| Compound | Symmetry | Case | Method | Remark | Result | expt. |
|---|---|---|---|---|---|---|
| intermetallic NiCu | Cmmm, #65 | - | WC | - | density of states at the Fermi level 0.793 states/eV per atom; mean Fermi velocity 3.456 10⁵ m/s; energy relative to the CuPt type structure 48.39 meV/atom | - |
| Pr2CoTiO6 | Fm-3m | - | PBEsol | - | density of states at the Fermi level 2.008 states/eV per atom; largest spin moment on one atom 2.114 μB | - |
| Hf5CN4 | I4/m | - | AM05 | - | density of states at the Fermi level 0.238 states/eV per atom | - |
| Al | P6/mmm, #191 | - | PBE | - | density of states at the Fermi level 0.455 states/eV per atom; energy relative to the fcc structure 114.9 meV/atom | - |
| intermetallic AuHgSn8 | C222, #21 | - | AM05 | doubtful | density of states at the Fermi level 0.304 states/eV per atom | - |
| MgP2ZrS6 | - | isolated sheet, on the lattice of MgP2TiS6 | PBE | - | density of states at the Fermi level 0.557 states/eV per atom | - |
| RhCuAl | P3m1 | - | PBEsol | - | density of states at the Fermi level 0.451 states/eV per atom; mean Fermi velocity 5.496 10⁵ m/s | - |
| MoReSe4 | P-6m2 | on the lattice of MoReS4 | rVV10 | - | density of states at the Fermi level 0.519 states/eV per atom | - |
| intermetallic LiAg3 | P63/mmc, #194 | +3% biaxial strain in the (0001) plane, other dimensions held | LDA (VWN) | - | density of states at the Fermi level 0.315 states/eV per atom | - |
| intermetallic LuAuSn | P63mc, #186 | at 3 GPa | PBE | - | density of states at the Fermi level 0.147 states/eV per atom | - |
| Mg6BSi2 | P-62m, #189 | on the lattice of Ti6BSi2 | PBE | - | density of states at the Fermi level 0.261 states/eV per atom | - |
| MgCuSe2 | P3m1 | - | r²SCAN | - | density of states at the Fermi level 0.594 states/eV per atom; mean Fermi velocity 3.266 10⁵ m/s | - |
| Bi2SbTe3 | P-3m1 | - | PBE | - | density of states at the Fermi level 0.548 states/eV per atom | - |
| intermetallic PtAu3Bi2Sn2 | P3m1, #156 | - | PBE | - | density of states at the Fermi level 0.440 states/eV per atom | - |
| bismuth oxide (Bi2O5) | Cmmm, #65 | - | PBE | - | density of states at the Fermi level 0.395 states/eV per atom | - |
| ZrPbS | P4/nmm | -1.5% biaxial strain in the (001) plane | PBEsol | - | density of states at the Fermi level 0.402 states/eV per atom; energy relative to the unstrained cell 7.195 meV/atom; mean in-plane stress, positive in tension -3.656 GPa | - |
| NbSiC2 | P63mc, #186 | - | rVV10 | - | density of states at the Fermi level 0.466 states/eV per atom | - |
| intermetallic Fe3Cu4In | Pmmm, #47 | - | LDA | - | density of states at the Fermi level 0.907 states/eV per atom; spin polarisation near the Fermi level -72.03 %; largest spin moment on one atom 2.439 μB | - |
| nickel zinc telluride (NiZnTe2) | R3m, #160 | - | LDA | doubtful | density of states at the Fermi level 0.708 states/eV per atom | - |
| intermetallic Fe2Ag3Cu2Ga | Pmmm, #47 | - | PBE | - | density of states at the Fermi level 1.091 states/eV per atom; spin polarisation near the Fermi level -68.90 %; largest spin moment on one atom 2.660 μB | - |
| BiVO4 | P-4m2 | at 20 GPa | rev-vdW-DF2 | - | density of states at the Fermi level 0.817 states/eV per atom | - |
| infinite-layer CaCoO2 | P4/mmm, #123 | +0.8% uniaxial strain along [100] | PBE | - | density of states at the Fermi level 0.769 states/eV per atom; mean Fermi velocity 2.776 10⁵ m/s; spin polarisation near the Fermi level -76.91 %; largest spin moment on one atom 1.805 μB; energy relative to the unstrained cell 0.377 meV/atom; uniaxial stress, positive in tension 1.339 GPa | - |
| HfZrCSe | R3m, #160 | +2.4% biaxial strain in the (0001) plane | PBEsol | doubtful: the smearing may have much effect on the result | density of states at the Fermi level 0.224 states/eV per atom | - |
| tantalum nitride (TaN) | P-62m, #189 | - | PBEsol | - | density of states at the Fermi level 0.092 states/eV per atom | - |
| rock-salt TiN | Fm-3m | at 3 GPa | LDA | - | density of states at the Fermi level 0.390 states/eV per atom; mean Fermi velocity 7.580 10⁵ m/s | - |
| 2H-AgNiO2 | P63/mmc, #194 | - | vdW-DF | - | density of states at the Fermi level 0.522 states/eV per atom; spin polarisation near the Fermi level 73.90 %; largest spin moment on one atom 0.727 μB | AgNiO2 (2H hexagonal, charge-ordered sqrt3 x sqrt3 cell, P6322): ordered moment = 1.522 μB (for Ni, 4 K, neutron powder diffraction) |
| fcc Co | - | - | PBEsol | - | density of states at the Fermi level 1.162 states/eV per atom; mean Fermi velocity 3.837 10⁵ m/s; spin polarisation near the Fermi level -74.48 %; largest spin moment on one atom 1.690 μB | Co (cubic close-packed (fcc), nanocrystalline, Fm-3m): ordered moment = 1.8 μB (film, 21.6 nm, for Co, 300 K, SQUID magnetometry) |
| NbN | Fm-3m | - | r²SCAN | - | density of states at the Fermi level 0.417 states/eV per atom; mean Fermi velocity 9.185 10⁵ m/s | - |
| WC-type MoC | - | - | PBE | - | density of states at the Fermi level 0.208 states/eV per atom; mean Fermi velocity 5.636 10⁵ m/s | - |
| indium aluminum tin arsenide (InAlSn4As2) | P-6m2, #187 | - | PBEsol | doubtful | density of states at the Fermi level 0.517 states/eV per atom | - |
| ordered Ta0.5Nb0.5C | P-6m2, #187 | - | PBEsol | - | density of states at the Fermi level 0.804 states/eV per atom; mean Fermi velocity 3.708 10⁵ m/s | - |
| NbS2 | - | sheet | PBE | - | density of states at the Fermi level 0.947 states/eV per atom | - |